Calculated properties

Rh$_{2}$Pt$_{3}$ [R$\bar{3}$m] / PET-OMat-S (machine-learned potential) / volume per atom 15.0 Å^3/atom
ZnY$_{2}$Pd$_{3}$ [P4/mmm], +2% biaxial strain in the (001) plane / DFT-HSE06 / volume per atom 19.5 Å^3/atom
SrMnO3 [R-3c], spins ferromagnetic / DFT-PBEsol / volume per atom 10.8 Å^3/atom [lab value: SrMnO3 (P63/mmc): volume 11.64 Å³/atom (diffraction)]
CTe$_{2}$ [Cmce], at 6 GPa / vdW-DF-C09 / volume per atom 22.2 Å^3/atom